DFT results

Compound & Space group & Case & experiment & Functional & Remark & Volume per atom [Å³/atom] \\
\hline
TaCo$_{3}$ & P6$_{3}$/mmc & - & TaCo3 (Pm-3m): volume = 12.36 Å³/atom (diffraction) & BEEF-vdW & - & 12.1 \\
Na3SF & Pm-3m & - & - & TM & - & 16.8 \\
La$_{2}$Ni$_{4}$CuSi$_{3}$ & P-4m2 & - & - & r2SCAN & - & 16.1 \\
LiAuH$_{2}$S$_{2}$ & Pm & pressure: 6 GPa & - & PBEsol & - & 12.8 \\
CrCo7 & P-6m2 & - & - & r2SCAN & doubtful & 10.9 \\
SrMoS3 & Pm-3m & at 4.5 GPa & - & PBEsol & - & 20.0 \\
Mg$_{3}$Al$_{2}$O$_{6}$ & R3m & - & - & MACE-MPA-0 (machine-learned potential) & - & 11.0 \\
Ti$_{5}$W$_{4}$Ir & P4/mmm & - & - & r2SCAN & - & 15.6 \\
Nb$_{5}$Ge$_{3}$ & I4/mcm & pressure: 15 GPa & - & PET-MAD-S 1.6 (machine-learned potential) & - & 15.6 \\
CoNi$_{5}$ & C2/m & - & - & PBEsol & - & 10.4 \\
MgCdHg$_{2}$Te$_{4}$ & Pmm2 & - & - & PBEsol & - & 34.2 \\
Ti$_{3}$VTe$_{6}$ & R-3 & - & - & PET-OMat-S (machine-learned potential) & - & 25.0 \\